La2S2Se (Immm) by PET-OMat-S+D3(BJ) (machine-learned potential) -> volume 32.4 Å³/atom
Mg3Pt2Au (No. 123), +1.5% biaxial strain parallel to (110), zero out-of-plane strain by PBEsol -> near-Fermi-level density of states (DOS, window half-width ≈ 0.2 eV) 0.253 states/eV per atom, strain energy per atom 5.720 meV/atom, mean in-plane stress (negative in compression) 3.651 GPa
CuNbO3 (No. 12) by HLE17 -> calculated Eg 1.24 eV; vs experiment: band gap 2.0 eV (monoclinic)
triclinic strontium magnesium molybdate by PBEsol -> volume 12.2 Å³/atom; vs experiment: volume 12.27 Å³/atom (diffraction)
SrNb2Se6 (No. 12) by PBEsol (remark: doubtful) -> electron band mass 0.99 m_0
AgZn2InS4 (No. 121) by SevenNet-0 (machine-learned potential) -> volume 22.6 Å³/atom
Ag2GaBO4 (No. 82) by SevenNet-0 (machine-learned potential) -> enthalpy of formation -1.34 eV atom⁻¹
MnPtNi4 (No. 65), under uniaxial strain of +0.75% in the [100] direction by HSE06 -> calculated Eg 0.00 eV
Nb2Ge (No. 189) by PBEsol -> near-Fermi-level density of states (DOS, window half-width ≈ 0.2 eV) 0.942 states/eV per atom
VWPt2 (No. 12) by PBEsol+DMFT -> calculated Eg 0.00 eV
wurtzite manganese(II) telluride by r²SCAN (remark: not the ground state; without LO-TO splitting) -> highest optical phonon frequency at Γ 184 cm-1; vs experiment: MnTe (F-43m): highest zone-centre phonon 190 cm⁻¹ (film, 17 K, Raman scattering)
Pd2Ni4ZnCd5 (I4/mmm) by PBEsol+DMFT -> largest long-lived d-shell local moment in the paramagnetic state 0.069 Bohr magnetons, largest unscreened (instantaneous) d-shell local moment 0.898 Bohr magnetons, quasiparticle mass enhancement 1.285
MoNiGa (No. 107) by HSE06 -> bulk elastic modulus 209 GPa
La2MgZnN (No. 123) by AM05 -> near-Fermi-level density of states (DOS, window half-width ≈ 0.2 eV) 0.710 states/eV per atom
L12 Ni3Pd (No. 221) by rVV10 -> elastic modulus C12 147.5 GPa, elastic modulus C44 106.8 GPa, maximum local spin moment 0.733 Bohr magnetons, VRH Poisson's ratio 0.308, longitudinal sound velocity vl (polycrystalline) 5.513 km/s, transverse acoustic velocity vT in polycrystalline form 2.902 km/s
ScPtCu2 (No. 123), at a pressure of 10 GPa by PET-OMat-S (machine-learned potential) -> volume 14.0 Å³/atom
SnCdS2 (No. 156), lattice fixed to that of SnHgS2 by HSE06 (remark: doubtful: it relaxed to a cell whose proportions differ from the given one's by over 8%) -> calculated Eg 0.00 eV
GaBAs2 (No. 160), +1% biaxial strain parallel to (10-10), zero out-of-plane strain by SOGGA11-X -> calculated min. direct gap 2.647 eV
ZrGeO4 (Cmmm), -0.8% biaxial strain in the (010) plane by SevenNet-0 (machine-learned potential) -> volume 11.3 Å³/atom; vs experiment: unstrained ZrGeO4 (I41/a): volume 10.41 Å³/atom (diffraction)
SrMgAuAg (No. 160) by PBEsol -> calculated Eg 0.00 eV
GaAl2BP4 (No. 160) by GFN1-xTB (tight binding) (remark: without LO-TO splitting) -> highest optical phonon frequency at Γ 638 cm-1
Hf3SSe3Te2 (P3m1) by r²SCAN (remark: doubtful: it includes the strain energy of another functional's geometry) -> enthalpy of formation -1.40 eV atom⁻¹
CaAu2Si2 (No. 139) by r²SCAN -> volume 18.9 Å³/atom; vs experiment: volume 18.70 Å³/atom (diffraction)
Ga3AlPAs3 (No. 25), under uniaxial strain of -0.75% in the [010] direction by PBEsol -> volume 22.0 Å³/atom
Hf2NSe (No. 160) by HSE06 -> volume 15.3 Å³/atom
VAu (No. 51) by HSE06 (remark: without LO-TO splitting) -> highest optical phonon frequency at Γ 239 cm-1
CaIr2O6 (No. 162) by HSE06 -> calculated Eg 0.00 eV
NbOsP (F-43m) by MS2 -> volume 16.6 Å³/atom
Fr2MnI4Cl2 (No. 139) by HSE06 -> volume 41.7 Å³/atom
MgCdZn2S4 (No. 8), +0.8% (001) biaxial strain by PBEsol -> calculated Eg 1.87 eV
NaLiIn2Te4 (No. 82) by r²SCAN -> direction-averaged hole mass mh (harmonic mean) 0.463 m_0
Ge2C (No. 119) by r²SCAN (remark: without LO-TO splitting) -> highest optical phonon frequency at Γ 650 cm-1